## Ruddlesden–Popper bilayer strontium ruthenate in I4/mmm, No. 139
HSE06 results
largest on-site spin moment: 1.433 Bohr magnetons

## chromium sulfide bromide (CrSBr) in Pmmn, No. 59, spins alternating (010) planes
rev-vdW-DF2 results
largest on-site spin moment: 2.777 Bohr magnetons
ΔE vs. ferromagnetic start: 54.85 meV per Cr atom
measured: CrSBr (orthorhombic FeOCl-type, Pmmn): ordered moment = 3.09 μB (for Cr, 1.8 K, neutron powder diffraction)

## MnSe in I-4m2
HSE06 results
largest on-site spin moment: 4.326 Bohr magnetons

## lithium manganese phosphate (LiMnPO4) in R-3, No. 148
HSE06 results
remark: not the ground state
largest on-site spin moment: 4.578 Bohr magnetons
measured: LiMnPO4 (olivine, Pnma): ordered moment = 5.2 μB (for Mn, neutron diffraction)

## Mn5O8 in C2/m, No. 12
PBE results
largest on-site spin moment: 4.318 Bohr magnetons
measured: ordered moment = 2.4 μB (for Mn, 9 K, neutron powder diffraction)

## lithium hexafluoromanganate(IV) (Li2MnF6) in P-31c, No. 163
PBE+U results
largest on-site spin moment: 2.958 Bohr magnetons

## Rb4VSbO5 in Cm
PBE+U results
largest on-site spin moment: 0.000 Bohr magnetons

## antiperovskite Gd3AlC, +1% biaxial strain in the (001) plane, other dimensions held
LDA results
largest on-site spin moment: 6.953 Bohr magnetons

## CdCrO2 in Cmmm
PBE results
remark: doubtful
largest on-site spin moment: 2.763 Bohr magnetons

## Li2VOF3 in P41, No. 76
r2SCAN results
largest on-site spin moment: 1.900 Bohr magnetons

## HCrO2 in Pnma, No. 62
PBE+U results
largest on-site spin moment: 2.905 Bohr magnetons

## TiVO4 in I-4m2, No. 119, +3.6% uniaxial strain along [001], other dimensions held
HSE06 results
largest on-site spin moment: 0.921 Bohr magnetons

## Rb2MnSe2 in Ibam, No. 72
PBE results
largest on-site spin moment: 4.178 Bohr magnetons

## NbCr2O6 in Aea2
PBE+U results
largest on-site spin moment: 2.740 Bohr magnetons

## Ba2MnMoO6 in Fm-3m, No. 225, +4.5% biaxial strain in the (001) plane, other dimensions held
PBEsol results
largest on-site spin moment: 4.242 Bohr magnetons
mean in-plane stress (negative in compression): 6.682 GPa
measured: unstrained Ba2MnMoO6 (cubic rock-salt-ordered double perovskite, Fm-3m): ordered moment = 4.04 μB (powder, for Mn, neutron diffraction)

## K2AgFeF6 in Fm-3m
PBEsol results
largest on-site spin moment: 4.069 Bohr magnetons